First-principles data

Compound  Symmetry  Functional  Average volume per atom [Å³/atom]  measured
rhombohedral BiSbTe3  R3m, no. 160  DFT (LDA)  31.5  -
trigonal GaInNAs  P3m1, no. 156  DFT-PBEsol  18.7  -
rhombohedral NbTaLiNaO6  R3, no. 146  SevenNet-0 (machine-learned potential)  12.5  -
tetragonal PdCoFe  I4mm, no. 107  EAM (force field)  12.6  -
BiSbSTe2  R3m  PET-OMAD-S+D3(BJ) (machine-learned potential)  27.8  -
ilmenite CdSnO3  R-3  MACE-MPA-0 (machine-learned potential)  13.5  -
2H-WS2  P63/mmc  rev-vdW-DF2  18.0  volume = 17.68 Å³/atom (diffraction)
diamond cubic Si  -  optB88-vdW  20.4  volume = 20.02 Å³/atom (diffraction)